Q: What does PBE0 give for Ga₂PSb (space group P4̄m2) (+1.5% biaxial strain in the (001) plane)?
A: The calculated band gap is 1.54 eV.

Task: estimate the revPBE result for CsCl-type PtZr.
Answer: volume 19.0 Å³/atom
Experimentally, PtZr (Pm-3m) has a volume of 18.13 Å³/atom (diffraction).

Q: What does HSE06@PBE give for GaInN₂ (gallium indium nitride) (space group R3̄m) (-3.6% biaxial strain in the (0001) plane, other dimensions held)?
A: The calculated smallest direct gap is 2.193 eV.
In the lab, In0.5Ga0.5N (alloy, wurtzite, P63mc) shows a band gap of 1.75 eV (film, 295 K, optical absorption).

Q: What does DFT-PBEsol give for Ru₅Ir intermetallic (space group P6̄m2) (+1.6% uniaxial strain along [1-100])?
A: The volume is 13.5 Å³/atom.

Q: What does DFT-PBE give for Ag₇MnAs₄ (silver manganese arsenide) (space group P4̄2m) (at 1 GPa)?
A: The density of states within about 0.4 eV of the Fermi level is 0.333 states/eV per atom, the spin polarisation near the Fermi level is 22.35 % and the largest spin moment on one atom is 3.162 μB.

Q: What does DFT-r2SCAN give for Al6N5P (space group Cm) (-2% biaxial strain in the (001) plane)?
A: The mean electron mass is 0.29 m_e.

Task: estimate the DFT-PBEsol result for BaSrZr₂O₆ (barium strontium zirconium oxide) (space group Fm3̄m) (+1.6% biaxial strain in the (111) plane).
Answer: lattice constant a 8.381 Å, density 5.682 g/cm³, mean distance to the nearest neighbour 2.263 Å, shortest distance from Ba to its first shell of neighbours 2.935 Å, longest distance from Ba to its first shell of neighbours 2.991 Å and strain normal to the (111) plane -1.233 %

Task: estimate the PET-MAD-S 1.6 (machine-learned potential) result for Cd₃SeTe₂ (space group P3m1) (at 1.5 GPa).
Answer: lowest optical phonon at the zone centre (negative if imaginary) 24.84 cm⁻¹

Q: What does PET-OMat-S (machine-learned potential) give for YBaCuRuO₅ (space group P4mm) (+1.6% biaxial strain in the (001) plane)?
A: The energy relative to the unstrained cell is 7.596 meV/atom and the mean in-plane stress, positive in tension is 5.579 GPa.

Task: estimate the DFT-PBEsol result for Sr₆CGeO₂ (space group Imm2).
Answer: density 4.530 g/cm³, mean distance to the nearest neighbour 2.595 Å, lattice constant a 7.007 Å, lattice constant b 9.903 Å, lattice constant c 6.786 Å and mean distance from the C site to its 12 nearest neighbours 3.446 Å

Q: What does PET-OMat-S+D3(BJ) (machine-learned potential) give for In₃GaSe₂S₂ (space group R3m)?
A: The volume is 26.5 Å³/atom.

Q: What does DFT-r2SCAN give for Ti₄CN₃ (space group Pm3̄m)?
A: The density of states within about 0.2 eV of the Fermi level is 0.354 states/eV per atom, the shear modulus (Hill average) is 217.9 GPa, the Young's modulus (Hill average) is 522.1 GPa, the elastic constant C11 is 625.4 GPa, the elastic constant C12 is 119.3 GPa and the elastic constant C44 is 197.3 GPa.

Q: What does DFT-PBE give for PtPdSi₂ (platinum palladium silicide) (space group Cc) (+1% biaxial strain in the (010) plane)?
A: The density of states within about 0.4 eV of the Fermi level is 0.259 states/eV per atom, the energy relative to the unstrained cell is 2.145 meV/atom and the mean in-plane stress, positive in tension is 2.276 GPa.

Q: What does DFT-PBE give for a two-dimensional structure of Sc₂SeTe₂?
A: The hole mass (harmonic mean over directions) is 0.191 m_e.

Q: What does HSE06@PBE give for rock-salt CsF?
A: The calculated band gap is 7.39 eV.
As measured, CsF (Fm-3m) has a band gap of 9.9 eV.

Task: estimate the PBE+D3(BJ) result for portlandite (CaH₂O₂).
Answer: hole mass (harmonic mean over directions) 1.255 m_e

Q: What does revTPSS give for TiV3Co4Si4 (space group Pm) (+0.8% uniaxial strain along [100])?
A: The density of states within about 0.4 eV of the Fermi level is 0.705 states/eV per atom.

Q: What does DFT-PBE give for Cs2Cd2Cl3Br3 (space group P-6m2) (+1% biaxial strain in the (10-10) plane)?
A: The calculated band gap is 3.11 eV.

Q: What does DFT (LDA) give for GaAl5P6 (space group Cm)?
A: The calculated smallest direct gap is 1.812 eV.

Q: What does DFT-PBE give for Ga₂AlSb₃ (gallium aluminum antimonide) (space group P3m1)?
A: The calculated band gap is 0.31 eV.

Task: estimate the DFT-r2SCAN result for Hg₃InGa₂C₃ (mercury indium gallium carbide) (space group P6̄2m) (remark: doubtful).
Answer: density of states within about 0.2 eV of the Fermi level 0.167 states/eV per atom

Q: What does PET-OMAD-S (machine-learned potential) give for In₃AlGa₂P₆ (indium aluminum gallium phosphide) (space group P31m)?
A: The shear modulus (Hill average) is 34.48 GPa, the Young's modulus (Hill average) is 88.95 GPa, the elastic constant C11 is 116.7 GPa, the elastic constant C12 is 51.15 GPa, the elastic constant C13 is 38.10 GPa and the elastic constant C33 is 148.7 GPa.

Q: What does DFT-PBE give for CdHgSSe (space group R3m) (at 4 GPa)?
A: The volume is 26.7 Å³/atom.

Q: What does DFT-PBEsol give for TaRuIrCo intermetallic (space group Pmmm) (-1.5% biaxial strain in the (100) plane)?
A: The density of states within about 0.2 eV of the Fermi level is 0.774 states/eV per atom, the mean Fermi velocity is 4.253 10⁵ m/s, the energy relative to the unstrained cell is 8.461 meV/atom and the mean in-plane stress, positive in tension is -6.812 GPa.